First-principles data

crystal, space group, measured, theory, remark, magnetic moment [μB/atom]
CsVN2, Cmce, -, r2SCAN+rVV10, -, 0.00
FeSbOF5, Imma, -, r2SCAN+U, -, 0.00
TlSiI3, R3c, -, r2SCAN, -, 0.00
SmPd2Al3, P6/mmm, "saturation moment per atom = 0.02667 μB (single crystal, 1.9 K, SQUID magnetometry)", PBE, 4f moments left out, 0.00
TcO2·2H2O, C2/m, -, r2SCAN+rVV10, -, 0.00
Cs3SrTlSn3, Cmc21, -, r2SCAN, -, 0.00
Li2SrGeTe4, I-42m, -, r2SCAN+rVV10, -, 0.00
LiBa2AgP2, P-6m2, -, HSE06, -, 0.00
LuPd2Bi, Fm-3m, -, r2SCAN, -, 0.00
BaMoO3, Fm-3m, -, r2SCAN+U, -, 0.20
PaPtSi, P-6m2, -, r2SCAN, -, 0.00
Ca3AgRuO6, R-3c, -, r2SCAN, -, 0.00
Li2MgGeO4, C2221, -, r2SCAN, -, 0.00
RbTaF6, R-3m, -, r2SCAN, -, 0.00
rock-salt BaS, Fm-3m, -, r2SCAN+rVV10, -, 0.00
Ba2PoTe4, C2/m, -, r2SCAN+rVV10, -, 0.00
Sm3Mg2N5S2, P4/nmm, -, r2SCAN+rVV10, 4f moments left out, 0.00
RbNbO3, P4bm, -, r2SCAN+rVV10, -, 0.00
ScPtSi2, Pnma, -, r2SCAN, -, 0.00
K2PtO2, Immm, -, r2SCAN, -, 0.00
AgPbAuO2, C2/c, -, r2SCAN+rVV10, -, 0.00
Ba2PbHfO6, P4/mbm, -, HSE06, -, 0.00
LuO(OH), R3m, -, r2SCAN+D4, -, 0.00
KRh2P2, I4/mmm, -, PBE, -, 0.00